Computed values

At the MACE-MPA-0+D3(BJ) (machine-learned potential) level, Cu3AgCl4 in I-42m shows a cell volume per atom of 21 Å3/atom.

According to PET-OMAD-S (machine-learned potential), AlGa2P2Sb in Cm (+2% biaxial strain in the (100) plane) has a cell volume per atom of 23 Å3/atom.

According to optB86b-vdW, CuScS2 in R-3m has a cell volume per atom of 22 Å3/atom. As measured, CuScS2 (P3m1) has a volume of 18.40 Å³/atom (diffraction).

At the PBEsol level, RhZrLu2 in P4/mmm shows a cell volume per atom of 21 Å3/atom.

According to r²SCAN, SnGe2Si5 in P3m1 has a cell volume per atom of 22 Å3/atom.

At the r2SCAN-L level, Nb4C3 in C2/m shows a cell volume per atom of 13 Å3/atom.

At the r2SCAN+rVV10 level, Ge2S3 in R-3 (-2% uniaxial strain along [0001]) shows a cell volume per atom of 21 Å3/atom.

According to PBEsol, zincblende CuO has a cell volume per atom of 11 Å3/atom. In experiments on CuO (C2/c), the volume is 10.13 Å³/atom (diffraction).

According to PET-MAD-S 1.6 (machine-learned potential), InNb4C2P in P-6m2 has a cell volume per atom of 15 Å3/atom.

At the PET-MAD-S 1.6+D3(BJ) (machine-learned potential) level, Zn2MgSrH4F4 in Cmmm shows a cell volume per atom of 12 Å3/atom.

According to PBEsol, Li2KCsTe2 in P4mm has a cell volume per atom of 32 Å3/atom.

At the PET-OMAD-S (machine-learned potential) level, Pd3VTi2Ge3 in Amm2 (remark: not the ground state) shows a cell volume per atom of 15 Å3/atom.

At the PET-OMAD-S (machine-learned potential) level, GeSi3 in P-3m1 shows a cell volume per atom of 21 Å3/atom.

According to SCAN+rVV10, In3GaN4 in P-43m has a cell volume per atom of 14 Å3/atom.

According to rSCAN, zincblende HgTe (uniaxial [111] strain of +3%) has a cell volume per atom of 36 Å3/atom. Experiment gives unstrained HgTe (F-43m) a volume of 34.01 Å³/atom (diffraction).

At the PET-OMAD-S (machine-learned potential) level, GeSi5 in P3m1 (-0.75% biaxial strain parallel to (0001)) shows a cell volume per atom of 20 Å3/atom.